## Tl2PdO2 (space group Immm)
PBEsol+DMFT results
largest persistent d-electron local moment in the paramagnet: 0.025 Bohr magnetons
largest instantaneous d-electron local moment: 0.889 Bohr magnetons

## NiPd7B4 (space group Cm), -2.4% uniaxial strain parallel to [001]
PET-MAD-S 1.6 (machine-learned potential) results
V/N: 12.2 Å³ per atom

## MgPbSnTe3 (space group P3m1), -3% uniaxial strain parallel to [0001]
DFT-HSE06 results
computed VBM–CBM gap: 0.51 eV

## mercury telluride (space group P42/mnm)
Stillinger-Weber (force field) results
V/N: 36.3 Å³ per atom
experiment: HgTe (F-43m): volume = 33.50 Å³/atom (diffraction)